Simulation summary

Within SevenNet-l3i5 (machine-learned potential), Au2Se3 (Fdd2) is found to have a V/N of 24.7 Å³ per atom.
In1 N2 Sc1 (C2/m) was studied in DFT (PBE) (remark: doubtful: the differences between the cells may be largely numerical noise or rounding), where its me* equals 0.16 m_0.
When ScSe (Fm-3m) is measured, the volume is 20.09 Å³/atom (diffraction). Within DFT-LDA, NaCl-type scandium monoselenide is found to have a V/N of 19.1 Å³ per atom.
tungsten triselenide (P4/ncc) ((001) plane strained biaxially by -0.5%) was studied in PET-MAD-S 1.6+D3(BJ) (machine-learned potential) (remark: doubtful: it relaxed to a cell whose proportions differ from the given one's by over 8%), where its V/N equals 27.2 Å³ per atom.
In the lab, unstrained Si3N4 (P31c) shows an optical gap of 5.6 eV (powder, diffuse reflectance edge). α-trisilicon tetranitride (-2.4% biaxial strain in (101̄0), no Poisson relaxation) was studied in GFN1-xTB (tight binding), where its theoretical band gap Eg equals 4.76 eV.
Within RPBE, lithium tetrabromopalladate (P4/mmm) is found to have a V/N of 28.6 Å³ per atom.
Within r2SCAN meta-GGA, Cu6 Li1 O12 V5 (C2) is found to have a net magnetization of 0.33 μB per atom.
Within r2SCAN meta-GGA, Mg3 Pb5 S7 Se1 (R3m) (+1.6% biaxial strain in (0001), no Poisson relaxation) is found to have a mean distance to the closest neighbouring atom of 2.860 Å, a shortest Mg–neighbor distance in the first coordination shell of 2.704 Å and a first-shell Mg bond distance (max.) of 2.805 Å.
Co1 Fe1 Ni1 (P3m1) ((0001) plane strained biaxially by +0.5%) was studied in DFT (PBE), where its V/N equals 11.2 Å³ per atom.
C1 Dy1 Fe2 Si1 (Cmcm) was studied in DFT (PBE), where its cell parameter a equals 3.747 Å, its b equals 10.40 Å and its c lattice constant equals 6.759 Å.
Hg1 Mg1 S2 (P6₃mc) was studied in HSE06@PBE, where its theoretical band gap Eg equals 1.73 eV.
Pb2 S1 Se2 Sn2 Te1 (P4/mmm) was studied in DFT (PBE), where its V/N equals 29.6 Å³ per atom.
Al3InN4 (Cm) (+0.75% uniaxial strain along [010]) was studied in r2SCAN meta-GGA, where its first-shell In bond distance (max.) equals 2.124 Å and its average lateral strain equals -0.189 %.
Within r2SCAN meta-GGA, Al1 As1 B1 N1 (R3m) ((0001) plane strained biaxially by -0.75%) is found to have an energy difference ΔE with respect to the unstrained lattice of 1.907 meV atom⁻¹ and an average in-plane normal stress (+ tensile, − compressive) of -3.257 GPa.
Ga2 P1 Sb1 (P4̄m2) was studied in DFT-LDA (remark: doubtful: the gap is so narrow that the bands may be crossed or inverted), where its theoretical Eg (direct) equals 0.114 eV.
Within PBE+D3(BJ), Re1 S1 Se1 (R3m) (cell parameters taken from WSSe) is found to have an electronic DOS in a window of about ±0.2 eV centered on the Fermi energy of 0.907 states/eV per atom and a Fermi-surface average of vF of 2.644 10⁵ m/s.
Within DFT (PBEsol), Al1 Li1 O6 Ti2 (Pmm2) is found to have a theoretical Eg (direct) of 3.197 eV.
A15 Ta₃Au ((110) plane strained biaxially by +3%) was studied in EAM (force field), where its energy difference ΔE with respect to the unstrained lattice equals 21.60 meV atom⁻¹ and its average in-plane normal stress (+ tensile, − compressive) equals 6.034 GPa.
Mg2 O6 Sn1 Zr1 (Fm3̄m) was studied in r2SCAN meta-GGA, where its theoretical Eg (direct) equals 1.607 eV.
GaSbO4 (P3121) was studied in SevenNet-0 (machine-learned potential), where its G_Hill equals 13.14 GPa, its polycrystalline Young's modulus (Hill) equals 33.56 GPa, its elastic tensor component C11 equals 33.29 GPa, its elastic tensor component C12 equals 16.45 GPa, its elastic tensor component C13 equals 17.53 GPa and its elastic tensor component C33 equals 67.07 GPa.
Within DFT (PBEsol), Cu2ZnSnS4 (I-4) (-3% uniaxial strain along [001]) is found to have an average lateral strain of 1.200 %.
Nb1 O6 Sr2 Ti1 (P4/mmm) was studied in PBEsol+U, where its theoretical band gap Eg equals 0.00 eV.
B3 Fe2 Ni1 (Cmcm) (-4.5% biaxial strain in (001), no Poisson relaxation) was studied in MACE-MPA-0 (machine-learned potential), where its energy difference ΔE with respect to the unstrained lattice equals 63.35 meV atom⁻¹ and its average in-plane normal stress (+ tensile, − compressive) equals -34.52 GPa.
Ge5 Si9 (R3m) was studied in DFT (PBEsol), where its theoretical band gap Eg equals 0.38 eV.
gallium monosulfide (P6₃mc) (cell parameters taken from GaSe) was studied in PBE+D3(BJ), where its mean distance to the closest neighbouring atom equals 2.400 Å and its average distance from the S site to its 3 nearest neighbors equals 2.400 Å.
Mn7Co (Pmmm) was studied in vdW-DF-C09, where its net magnetization equals 0.08 μB per atom.
Within r2SCAN meta-GGA, Bi5 S12 Sb3 (Pm) is found to have a ρ of 5.752 g/cm^3, a mean distance to the closest neighbouring atom of 2.590 Å, a cell parameter a of 11.21 Å, a b of 3.947 Å, a c lattice constant of 11.71 Å and a lattice parameter β (conventional cell) of 90.29 deg.
Co1 Ni1 Ru1 (C2/m) was studied in MACE-MPA-0 (machine-learned potential), where its B0 equals 228 GPa.
Within DFT-LDA, Sr3ZrHf2O9 (P4/mmm) (-0.75% biaxial strain in the (110) plane) is found to have a theoretical Eg (direct) of 3.611 eV.
Ga4 Hf1 O8 (C2/m) was studied in DFT (PBEsol), where its theoretical Eg (direct) equals 2.874 eV.
Ge1 N4 Si2 (P2₁/m) (+2% uniaxial deformation along [100]) was studied in GLLB-SC, where its me* equals 0.41 m_0.
Experiment gives SrC2 (I4/mmm) a volume of 19.09 Å³/atom (diffraction). strontium acetylide-I was studied in r2SCAN meta-GGA, where its V/N equals 19.1 Å³ per atom.